Q: What does MS2 give for MoFeB (space group P-62m, No. 189) (with the lattice vectors of NbFeB) (remark: doubtful)?
A: The highest spin magnetic moment among all atomic sites is 1.069 Bohr magnetons.

When NiCO3 (R-3c) is measured, the ordered moment is 1.9 μB (for Ni, at 4.5 K, by neutron diffraction, on a powder).
Task: estimate the mBJ result for NiCO3 (space group R-3c) (+0.5% biaxial strain in the (0001) plane).
Answer: highest spin magnetic moment among all atomic sites 1.824 Bohr magnetons

Experimentally, Ni3TeO6 (R3) has an ordered moment of 1.93 μB (for Ni, 1.5 K, neutron powder diffraction).
Q: What does HSEsol give for Ni3TeO6 (space group R3, No. 146) (remark: not the ground state)?
A: The highest spin magnetic moment among all atomic sites is 1.709 Bohr magnetons.

Q: What does HSE06 give for Mn2SeTe (space group P2/m, No. 10) (uniaxial strain ∥ [001]: +3%, transverse dimensions constant)?
A: The highest spin magnetic moment among all atomic sites is 4.502 Bohr magnetons.

Q: What does r2SCAN give for ZnVFeO4 (space group Cmcm)?
A: The highest spin magnetic moment among all atomic sites is 3.650 Bohr magnetons.

Q: What does PBEsol give for Co2NiCu2 (space group P3m1, No. 156)?
A: The highest spin magnetic moment among all atomic sites is 1.616 Bohr magnetons.

Task: estimate the PBE+U result for Cs2RbCoF5 (space group P4/mbm).
Answer: highest spin magnetic moment among all atomic sites 2.730 Bohr magnetons

Q: What does r2SCAN give for Ca4Co6O13 (space group Fmm2, No. 42)?
A: The highest spin magnetic moment among all atomic sites is 2.870 Bohr magnetons.

Task: estimate the PBEsol result for Pb2CuTeO6 (space group I4/m, No. 87) (+2% biaxial strain parallel to (001), zero out-of-plane strain).
Answer: highest spin magnetic moment among all atomic sites 0.581 Bohr magnetons, strain energy per atom 10.27 meV atom⁻¹ and average in-plane stress (tensile positive) 6.042 GPa

Task: estimate the PBE+U result for Pb2FeB2O6 (space group P21/c, No. 14).
Answer: highest spin magnetic moment among all atomic sites 3.750 Bohr magnetons

Q: What does PBEsol give for NbWCo4 (space group F-43m, No. 216) (uniaxial [001] strain of -3%) (remark: doubtful)?
A: The highest spin magnetic moment among all atomic sites is 0.082 Bohr magnetons.

Task: estimate the PBEsol result for MnPt2Pd9 (space group P-3m1, No. 164).
Answer: highest spin magnetic moment among all atomic sites 3.928 Bohr magnetons

Task: estimate the RPBE result for an atomically thin sheet of CoCl2.
Answer: highest spin magnetic moment among all atomic sites 2.496 Bohr magnetons

Task: estimate the PBEsol result for ScBi2FeO6 (space group R3, No. 146).
Answer: highest spin magnetic moment among all atomic sites 3.938 Bohr magnetons

Task: estimate the PBE+U result for Pb2VO4 (space group P42/mbc, No. 135).
Answer: highest spin magnetic moment among all atomic sites 1.050 Bohr magnetons

In experiments on BiFeO3 (R3c), the ordered moment is 3.75 μB (for Fe).
Q: What does r2SCAN give for tetragonal BiFeO3?
A: The highest spin magnetic moment among all atomic sites is 3.935 Bohr magnetons.

Task: estimate the PBE+U result for K3CrGe2O7 (space group C2/c, No. 15).
Answer: highest spin magnetic moment among all atomic sites 2.920 Bohr magnetons

Q: What does PBEsol give for Ba2TiMnO6 (space group P4/mmm, No. 123) (remark: not the ground state)?
A: The highest spin magnetic moment among all atomic sites is 2.647 Bohr magnetons.

Task: estimate the PBE result for Sr2TiMnO6 (space group Fm-3m, No. 225) (remark: not the ground state).
Answer: highest spin magnetic moment among all atomic sites 2.482 Bohr magnetons

Q: What does r2SCAN give for Li5Ni2Mn5O12 (space group C2, No. 5)?
A: The highest spin magnetic moment among all atomic sites is 4.310 Bohr magnetons.

Q: What does r2SCAN give for Li2MnF6 (space group P-3m1, No. 164)?
A: The highest spin magnetic moment among all atomic sites is 2.850 Bohr magnetons.

As measured, FeP (Pnma) has an ordered moment of 0.37 μB (for Fe, 4.2 K, Fe II site).
Task: estimate the r2SCAN result for murashkoite (FeP).
Answer: highest spin magnetic moment among all atomic sites 1.174 Bohr magnetons

When NaFeO2 (β, Pna21) is measured, the ordered moment is 4.2 μB (for Fe, 290 K).
Task: estimate the PBEsol result for NaFeO2 (space group C2/m, No. 12).
Answer: highest spin magnetic moment among all atomic sites 3.630 Bohr magnetons

Q: What does PBE give for ZnCdCu2F8 (space group Cccm, No. 66)?
A: The highest spin magnetic moment among all atomic sites is 0.709 Bohr magnetons and the energy per atom referenced to the I422 atomic arrangement is -1.884 meV atom⁻¹.